DFT results

Task: estimate the GFN1-xTB (tight binding) result for BP (Fmm2).
Answer: energy relative to the P63/mmc structure 2.68 meV/atom

Q: What does DFT (PBEsol) give for Gd1 Ni2 (Fd-3m)?
A: The density is 10.29 g/cm³, the mean distance to the nearest neighbour is 2.646 Å, the lattice constant a is 7.078 Å and the mean distance from the Ni site to its 6 nearest neighbours is 2.502 Å.
Experiment gives Gd1 Ni2 (Fd-3m) a = 7.213 Å (polycrystal, powder X-ray diffraction).

Q: What does DFT (PBEsol) give for Cl4 Cs6 O1 (R-3c) (uniaxial ε_[11-20] = +1.6%, ε⊥ = 0)?
A: The mean distance to the nearest neighbour is 3.059 Å, the shortest distance from O to its first shell of neighbours is 2.815 Å and the longest distance from O to its first shell of neighbours is 2.825 Å.

Q: What does r2SCAN meta-GGA give for Ba1 Te3 Ti1 (P63/mmc) (+1% biaxial strain parallel to (0001))?
A: The computed band gap is 0.00 eV.

Q: What does DFT (PBE) give for SnSiO4 (Cc)?
A: The mean electron effective mass is 0.59 m_e.

Task: estimate the SevenNet-l3i5 (machine-learned potential) result for RuCoNiAl6 (P3m1).
Answer: lowest optical phonon at the zone centre (negative if imaginary) 52.37 cm⁻¹

Q: What does PET-MAD-S 1.6 (machine-learned potential) give for TiO2 (titanium dioxide) (P42/nmc)?
A: The volume is 9.9 Å³/atom.
As measured, TiO2 (P42/mnm) has a volume of 10.41 Å³/atom (diffraction).

Q: What does DFT-LDA give for a freestanding sheet of CrSbS3 (chromium antimony trisulfide) (both in-plane lattice constants changed by -2.4%) (remark: doubtful)?
A: The work function is 5.27 eV.

Q: What does r2SCAN meta-GGA give for Pb2ZrTiO6 (P4mm) (+2.4% biaxial strain in the (001) plane) (remark: doubtful)?
A: The mean electron effective mass is 0.95 m_e.

Q: What does r2SCAN meta-GGA give for Hf3 O8 Sn1 (C2/m)?
A: The volume is 12.4 Å³/atom.

Q: What does PET-OMat-S (machine-learned potential) give for S1 Si1 Ta2 (Amm2) (remark: without LO-TO splitting)?
A: The highest zone-center phonon frequency is 467 cm-1.

Q: What does DFT (PBEsol) give for Cs6CoZnCl10 (I-42m) (at 1.5 GPa)?
A: The lattice constant a is 8.830 Å, the lattice constant c is 14.02 Å, the density is 3.877 g/cm³, the mean distance to the nearest neighbour is 2.728 Å, the shortest distance from Cs to its first shell of neighbours is 3.291 Å and the longest distance from Cs to its first shell of neighbours is 3.626 Å.

Task: estimate the r2SCAN+D4 result for InGaSSe (P3m1) (remark: without LO-TO splitting).
Answer: highest zone-center phonon frequency 313 cm-1

Q: What does HSE06 hybrid DFT give for BaTiO3 (Amm2) (at 3 GPa)?
A: The computed band gap is 3.66 eV.
In the lab, BaTiO3 (P4mm) at ambient pressure shows a band gap of 3.25 eV.

Task: estimate the DFT (PBEsol) result for γ-TiCu (P4/nmm).
Answer: volume 13.8 Å³/atom
As measured, it has a volume of 14.22 Å³/atom (diffraction).

Q: What does PBE+D3(BJ) give for trigonal Te (P3221) (+1.2% uniaxial strain along [0001])?
A: The volume is 32.1 Å³/atom.
As measured, unstrained Te (P3221) has a volume of 33.77 Å³/atom (diffraction).